Calculated properties

According to PBE, zinc-blende GaN [F-43m] has a longitudinal wave speed cL in a polycrystal of 7.229 km/s, a transverse sound velocity vt of the polycrystalline aggregate of 4.167 km/s and a Debye temperature from elastic constants of 605.7 K. Experimentally, GaN (P63mc) has a transverse speed of sound of 4.444 km/s (single crystal, average of measured single-crystal elastic constants) and a Debye temperature of 608 K. Experimentally, GaN (wurtzite, P63mc) has a longitudinal speed of sound of 8 km/s.